Calculated properties

crystal  symmetry  system  method  remark  result  measured
ordered AlP0.5As0.5  R3m  -  PBE+D4  -  lowest optical phonon at the zone centre (negative if imaginary) 88.52 cm⁻¹  -
ordered Si0.5Ge0.5  P3m1  -1% strain applied along the [0001] axis  GGA-PBEsol  -  lowest optical phonon at the zone centre (negative if imaginary) 60.60 cm⁻¹  -
LuF3  P-3m1  -  GGA-PBEsol  -  lowest optical phonon at the zone centre (negative if imaginary) 128.3 cm⁻¹; mean electronic relative permittivity 2.473; long-wavelength refractive index (mean over directions) 1.572; birefringence (extraordinary less ordinary index) -0.001  LuF3 (Pnma): electronic permittivity 2.367 (along b, 295 K, polarized infrared reflectance), refractive index 1.525 (at 589 nm)
HfZrSe4  P-4m2  -  DFT-LDA  doubtful  lowest optical phonon at the zone centre (negative if imaginary) -63.32 cm⁻¹  -
ordered Cd0.5Hg0.5Se0.5Te0.5  P3m1  -  MACE-MPA-0 (machine-learned potential)  -  lowest optical phonon at the zone centre (negative if imaginary) 21.71 cm⁻¹  -
ordered Hg0.5Zn0.5S0.5Se0.5  R3m  -3.6% strain applied along the [0001] axis  Stillinger-Weber (force field)  -  lowest optical phonon at the zone centre (negative if imaginary) 74.84 cm⁻¹  -
BiLiMg  P4/nmm  -  PET-OMat-S (machine-learned potential)  -  lowest optical phonon at the zone centre (negative if imaginary) 38.33 cm⁻¹  -
WMo2VS8  Pmm2  -  GFN1-xTB (tight binding)  -  lowest optical phonon at the zone centre (negative if imaginary) 18.26 cm⁻¹  -
MoSSe  P-6m2  -2% biaxial strain in the (0001) plane  MACE-MPA-0+D3(BJ) (machine-learned potential)  -  lowest optical phonon at the zone centre (negative if imaginary) 18.70 cm⁻¹  -
HfSi3C4  R3m  -  PET-OMAD-S+D3(BJ) (machine-learned potential)  -  lowest optical phonon at the zone centre (negative if imaginary) 58.12 cm⁻¹  -
CuCaGeSe3  P-6  -  PET-OMat-S (machine-learned potential)  -  lowest optical phonon at the zone centre (negative if imaginary) -99.85 cm⁻¹  -
GeSi7  Pm  -1.2% uniaxial strain along [001]  Tersoff (force field)  -  lowest optical phonon at the zone centre (negative if imaginary) 136.0 cm⁻¹  -